## Al2La2SrO7 in Cmmm, No. 65
HSE results
calculated band gap: 4.8 eV

## MgMoO4 in P-1
HSE results
calculated band gap: 4.0 eV
experiment: MgMoO4 (C2/m): band gap 4.97 eV (single crystal, optical absorption edge)

## Sb3Te2S2 in C2/m, No. 12
r2SCAN+rVV10 results
calculated band gap: 0.0 eV

## columbite-type NiV2O6 in Pbcn
HSE results
calculated band gap: 3.3 eV

## ilmenite SnZnO3
DD-r2SCANH with spin-orbit coupling results
calculated band gap: 4.4 eV
experiment: optical gap 3.7 eV (at an unstated temperature, by optical absorption)

## LaLi3As2 in P-3m1, No. 164
HSE results
calculated band gap: 0.8 eV

## double perovskite NbScBa2O6
HSE results
calculated band gap: 4.2 eV

## Ag2BaRbTe4 in I4mm, No. 107
r2SCAN+rVV10 results
calculated band gap: 0.0 eV

## TiVCu in P4/nmm
r²SCAN results
calculated band gap: 0.0 eV

## CdNaAs in P4/nmm, No. 129
HSE results
calculated band gap: 0.5 eV

## (C6H16O2N2)(HI2O6)(IO3) in P21, No. 4
HSE results
calculated band gap: 4.8 eV

## NbCuO3F in P-1, No. 2
HSE results
calculated band gap: 4.0 eV

## VCsOF3 in Pbam, No. 55
HSE results
calculated band gap: 4.3 eV

## MgGeN2 in I-42d
r²SCAN results
calculated band gap: 3.2 eV
experiment: MgGeN2 (Pna21): band gap 4.28 eV (film, optical transmittance)

## anti-Ruddlesden-Popper Ca4Sb2O
G0W0 with spin-orbit coupling results
calculated band gap: 2.0 eV

## Bi2TiO5 in Cmc21
HSE results
calculated band gap: 3.9 eV